Simulation summary

PBEsol predicts that L12 FePd3 has a volume of 14.0 Å³/atom.
mBEEF predicts that SnSi5 (C222, orthorhombic) has a volume of 22.0 Å³/atom.
PBEsol predicts that Zr3HfCN3 (P4/mmm) has a volume of 11.9 Å³/atom.
EAM (force field) gives W7Co6 (R-3m) a volume of 14.2 Å³/atom.
rev-vdW-DF2 predicts that TiPbC2 (P3m1, trigonal) has a volume of 17.1 Å³/atom.
PBEsol predicts that Mn2Pd3 (I4/mmm, tetragonal) (spins parallel) has a volume of 14.4 Å³/atom.
PET-OMat-S (machine-learned potential) predicts that V12Cr2SiGe (Fm-3, cubic) has a volume of 13.1 Å³/atom.
r2SCAN gives Ti2InN (P63/mmc) (+1.6% biaxial strain in the (10-10) plane) a volume of 14.7 Å³/atom.
r2SCAN predicts that Cu3AsS4 (Amm2, orthorhombic) has a volume of 18.4 Å³/atom. Measurements on Cu3AsS4 (Pmn21) find a volume of 18.37 Å³/atom (diffraction).
PBEsol predicts that CuGeP2 (Cm, monoclinic) has a volume of 18.5 Å³/atom.
PET-OMat-S (machine-learned potential) gives V11Mn (Immm, orthorhombic) a volume of 13.1 Å³/atom.
r2SCAN predicts that hexagonal tungsten carbide (P-6m2, hexagonal) (-1.5% uniaxial strain along [11-20]) has a volume of 10.3 Å³/atom. Experiment gives unstrained WC (P-6m2) a volume of 10.38 Å³/atom (300 K, diffraction).